compound, space group, lab value, method, remark, result
CoRhPd₂Sn₄, Pm, -, r2SCAN, -, largest atomic moment 1.42 μB; magnetisation 0.00 T; size of the spin polarisation at Fermi level 0.0 %; lead of parallel spins over the best other order -3 meV per magnetic atom
antiperovskite Fe₃SnC, -, -, r2SCAN, -, largest atomic moment 2.20 μB; magnetisation 0.00 T; size of the spin polarisation at Fermi level 0.0 %; lead of parallel spins over the best other order -63 meV per magnetic atom
Co4NiPt, Amm2, -, r2SCAN, -, largest atomic moment 2.01 μB; magnetisation 1.42 T; size of the spin polarisation at Fermi level 51 %; lead of parallel spins over the best other order 164 meV per magnetic atom
Fe₂RuP, I4̄, -, r2SCAN, -, largest atomic moment 2.80 μB; magnetisation 1.32 T; size of the spin polarisation at Fermi level 9 %; lead of parallel spins over the best other order 60 meV per magnetic atom
FePSe₃, R3̄, "ordered moment = 4.9 μB (for Fe, 15 K, neutron powder diffraction)", r2SCAN+rVV10, -, largest atomic moment 3.43 μB; magnetisation 0.00 T
Al₅CrO₆(OH)₆, Cm, -, r2SCAN+U, the magnetic order is undecided, largest atomic moment 2.39 μB; magnetisation 0.18 T; lead of parallel spins over the best other order 0.0 meV per magnetic atom
manganese oxyhydroxide, Pmn2₁, -, r2SCAN+rVV10, -, largest atomic moment 3.21 μB; magnetisation 0.00 T; lead of parallel spins over the best other order -68 meV per magnetic atom
TiRe₂O₆, C2/m, -, r2SCAN, -, largest atomic moment 0.48 μB; magnetisation 0.00 T; lead of parallel spins over the best other order -75 meV per magnetic atom